1. BiVO₃F (P2₁/c): HSE06 largest unsigned sphere-projected magnetic moment among vanadium sites 0.73 μB
2. Tl₂ScNpSe₄ (P2/m): r2SCAN+rVV10 shifted to the HSE06 gap calculated offset of the absorption onset above the band gap 0.14 eV, direct absorption edge (α = 10 μm⁻¹) 1.91 eV, α_dir(589 nm) 16 per μm, η_max of an ideal 0.5 μm thick solar cell (direct transitions only) 28.0 %
3. LiCdNbO4 (Cmcm): r2SCAN electric field gradient (EFG) Vzz at niobium nuclei 6.56 ×10²¹ V/m², Nb quadrupolar asymmetry parameter ηQ 0.36, Nb NQCC (absolute value) 50.8 MHz, position of the highest-frequency peak in the niobium NQR spectrum 8.37 MHz
4. Co₂PdGe₂ (P4/mbm): r2SCAN volume per atom 13 A^3/atom
5. UAsSe (P4/nmm): r2SCAN colour parameter L* 63, CIELAB a* 12, CIE 1976 b* coordinate 0.00, CIELAB chroma C* 12
6. MoCo₂B₄ (Immm): r2SCAN volume per atom 8 A^3/atom [experiment: volume = 8.34 Å³/atom (diffraction)]
7. ZnIn₂Ga₂ (R3̄m): r2SCAN worst-axis resistivity scaling figure of merit ρ0 × λ 7.60 ×10⁻¹⁶ Ω m²
8. Bi₁₂O₁₆F₅ (P1̄): r2SCAN formation energy per atom -1.5 eV per atom
9. HfCoRhIn (F4̄3m): r2SCAN Hf 5d contribution to N(EF) in states per eV per Hf atom 0.38, Co 3d contribution to N(EF) in states per eV per Co atom 0.22, Rh 4d contribution to N(EF) in states per eV per Rh atom 0.27, In 5s contribution to N(EF) in states per eV per In atom 0.016, In 5p contribution to N(EF) in states per eV per In atom 0.19
10. BiInSn₂Se₅ (Cmc2₁): r2SCAN+rVV10 electron effective mass m* (in-plane) 0.28 m0, electron effective mass for density of states calculations 0.69 m0, effective DOS Nc (T = 300 K) 1.4e+19 cm⁻³, energy separation between the two lowest conduction bands 0.23 eV, effective mass of holes 0.85 m0, in-plane effective mass of holes 0.65 m0
11. Y₄PtTe₂Se (P2/m): r2SCAN+rVV10 stiffness coefficient c46 16.4 GPa
12. Ga₂GeSe₆ (C2/c): HSE06 calculated direct gap Eg^dir 2.40 eV, calculated Eg (with SOC) 2.34 eV